Calculated properties

[HSE06] pyrochlore Nd2Ce2O7 (remark: 4f levels left out): computed minimum vertical gap between the valence and conduction bands = 4.00 eV, computed band-gap energy (incl. SOC) = 3.93 eV
[HSE06] KCaBr3 (Pnma): computed minimum vertical gap between the valence and conduction bands = 5.90 eV
[HSE06] Cu2SiSe3 (Cc, no. 9): computed minimum vertical gap between the valence and conduction bands = 1.45 eV
[HSE06] Zr2ON2 (C2/m, no. 12): computed minimum vertical gap between the valence and conduction bands = 3.15 eV, computed band-gap energy (incl. SOC) = 2.89 eV
[r²SCAN] HgZn3O4 (Pmn21): computed minimum vertical gap between the valence and conduction bands = 0.11 eV
[HSE06] Ti2CaBaO6 (Amm2, no. 38): computed minimum vertical gap between the valence and conduction bands = 3.97 eV
[HSE06] ordered CdTe0.2Se0.8 (P3m1, no. 156): computed minimum vertical gap between the valence and conduction bands = 0.86 eV; vs experimental value: CdTe0.2Se0.8 (alloy, P63mc): band gap 1.56 eV (film, optical absorption)
[r²SCANh] Zn2CdMg2Se5 (Imm2, no. 44): computed minimum vertical gap between the valence and conduction bands = 2.54 eV, calculated density = 4.52 g/cm3, ΔE vs. competing phases = 13 meV/atom
[HSE06] GaAgTeSe (Cc, no. 9): computed minimum vertical gap between the valence and conduction bands = 1.28 eV, computed band-gap energy (incl. SOC) = 1.16 eV
[HSE06] PbCs2Te3 (Pnma, no. 62): computed minimum vertical gap between the valence and conduction bands = 1.29 eV, computed band-gap energy (incl. SOC) = 0.56 eV
[r²SCAN] Ba5Sb2O2 (P4/mmm): computed minimum vertical gap between the valence and conduction bands = 0.64 eV
[HSEsol] BiO2 (C2/c): computed minimum vertical gap between the valence and conduction bands = 2.63 eV, computed band-gap energy (incl. SOC) = 2.55 eV, calculated density = 9.70 g/cm3, ΔE vs. competing phases = 7 meV/atom; vs experimental value: optical gap 2.0 eV (monoclinic, powder, UV-Vis diffuse reflectance)